CoCu5 (C2/m), on the lattice of CoNi5 / OFR2 / average DOS within approximately ±0.2 eV of the Fermi level: 0.496 states/eV per atom / spin polarization near the Fermi level: -34.81 % / largest single-site spin moment (m_max): 1.379 μ_B
monoclinic BiPSe3 (P21/m) / PET-MAD-S 1.6 (machine-learned potential) (remark: doubtful: it relaxed to a cell whose proportions differ from the given one's by over 8%; without LO-TO splitting) / highest Γ-point phonon frequency: 360 cm-1
C7H5As (Pc) / rVV10 / electron band mass: 1.81 m₀
ordered PbSe0.5Te0.5, sheet / evGW0@r²SCAN / theoretical E_gap: 1.88 eV
hexagonal LaCuPb (P63mc) / DFT-PBEsol / volume per atom: 24.4 Å3/atom
rhombohedral Ga3AlBSb5 (R3m) / DFT-r2SCAN / ρ: 5.294 g/cc / average nearest-neighbour interatomic distance: 2.544 angstrom / lattice parameter a: 4.224 angstrom / c lattice constant: 52.10 angstrom / mean first-shell distance at the Sb site: 2.589 angstrom
orthorhombic TiAlMo5 (Fmm2), 1.5 GPa / HSE12 / average DOS within approximately ±0.2 eV of the Fermi level: 0.462 states/eV per atom
tetragonal Pb2Mg2SSe3 (P4mm), 1.5 GPa / DFT-r2SCAN / theoretical E_gap: 1.33 eV
SrPbF6 (R-3) / PET-MAD-S 1.6+D3(BJ) (machine-learned potential) / elastic stiffness coefficient c44: 11.35 GPa / Poisson's ratio (Hill): 0.313 / aggregate compressional wave velocity VP: 3.568 km s⁻¹ / transverse elastic wave velocity in the polycrystal: 1.863 km s⁻¹ / Debye characteristic temperature from elastic data: 261.5 K
monoclinic NaZrPO5 (C2/c) / DD-RSH-CAM / theoretical minimum vertical band gap: 7.949 eV
rhombohedral tantalum diboride (R-3m) / TPSS / theoretical E_gap: 0.00 eV; vs expt.: TaB2 (phase not stated): band gap 0 eV (metallic, no gap)
tetragonal Pb2RuTaO6 (P4/mmm), 5 GPa / HSEsol / theoretical E_gap: 0.00 eV
orthorhombic Y5ScZn6 (Immm) / PET-MAD-S 1.6 (machine-learned potential) / Hill shear modulus: 34.12 GPa / E_Hill: 86.90 GPa / Poisson's ratio (Hill): 0.274 / aggregate compressional wave velocity VP: 4.444 km s⁻¹ / transverse elastic wave velocity in the polycrystal: 2.481 km s⁻¹ / Debye characteristic temperature from elastic data: 293.4 K
tetragonal Zr2Nb4TaMoGe4 (I4mm) / DFT-PBEsol / ρ: 9.015 g/cc / average nearest-neighbour interatomic distance: 2.678 angstrom / lattice parameter a: 5.305 angstrom / c lattice constant: 14.68 angstrom / mean Nb-site bond distance (CN = 8): 2.697 angstrom
tetragonal V2Pt3Zn (P4/mmm) / PET-OMat-S (machine-learned potential) (remark: without LO-TO splitting) / highest Γ-point phonon frequency: 294 cm-1
orthorhombic MnNF (Pmn21), 8 GPa / DFT-r2SCAN / largest single-site spin moment (m_max): 2.474 μ_B
InBr (Pm-3m) / DFT (LDA) / volume per atom: 27.6 Å3/atom; vs expt.: InBr (Cmcm): volume 32.67 Å³/atom (diffraction)
trigonal TaWMo2C4 (P3m1), biaxially strained by +2% in the (0001) plane / DFT (LDA) / average DOS within approximately ±0.2 eV of the Fermi level: 0.331 states/eV per atom / total energy per atom referenced to zero strain: 18.64 meV per atom / average of the two in-plane principal stresses (tension taken as positive): 15.10 GPa
cubic Lu6In2N (Fm-3m) / DFT-PBEsol / enthalpy of formation: -0.67 eV per atom
trigonal TiP2O6F2 (P-3) / rev-vdW-DF2 (remark: doubtful) / electron band mass: 2.32 m₀
Te2SeSO8 (Cm), +1% uniaxial strain along [010], other dimensions held / TASK / hole effective mass (harmonic mean over directions): 3.493 m₀
Rb2AgTlF6 (C2/m), -1% uniaxial strain along [100] / DFT-PBEsol / volume per atom: 17.9 Å3/atom
orthorhombic ordered Ge0.5Si0.5C (Pmm2) / TPSS / volume per atom: 11.8 Å3/atom
hexagonal SRO (P63mc), 15 GPa / DFT-PBEsol / volume per atom: 11.5 Å3/atom; vs expt.: SrRuO3 (Pnma) at ambient pressure: volume 12.08 Å³/atom (diffraction)
trigonal TiPtSe4 (P-3m1), same cell size and shape as TiPtS4 / r²SCAN+D3(BJ) / average DOS within approximately ±0.4 eV of the Fermi level: 0.261 states/eV per atom
orthorhombic La2Pt2Ag (Cmmm) / DFT-PBEsol / ρ: 10.76 g/cc / average nearest-neighbour interatomic distance: 2.819 angstrom / lattice parameter a: 4.236 angstrom / b-axis lattice constant: 14.67 angstrom / c lattice constant: 3.853 angstrom / mean Pt-site bond distance (CN = 9): 2.967 angstrom
hexagonal Ti6RuTeSe (P-6) / vdW-DF-cx / average DOS within approximately ±0.2 eV of the Fermi level: 1.048 states/eV per atom
orthorhombic In2GeS (Pmn21) / DFT-r2SCAN / lattice parameter a: 4.413 angstrom / b-axis lattice constant: 8.603 angstrom / c lattice constant: 5.890 angstrom / ρ: 4.966 g/cc / average nearest-neighbour interatomic distance: 2.594 angstrom / min. S–1NN distance: 2.613 angstrom
Ta2Sb2SO (P-1) / DFT-PBEsol / enthalpy of formation: -0.75 eV per atom
monoclinic In2NbSbO8 (P2) / WC (remark: doubtful) / hole effective mass (harmonic mean over directions): 4.088 m₀
cubic Mg6TiO8 (Fm-3m), ε_[001] = -1%, uniaxial / DFT-PBEsol / volume per atom: 10.0 Å3/atom
tetragonal Cu6AgAuZn4 (I4/mmm) / DFT-PBEsol (remark: without LO-TO splitting) / highest Γ-point phonon frequency: 230 cm-1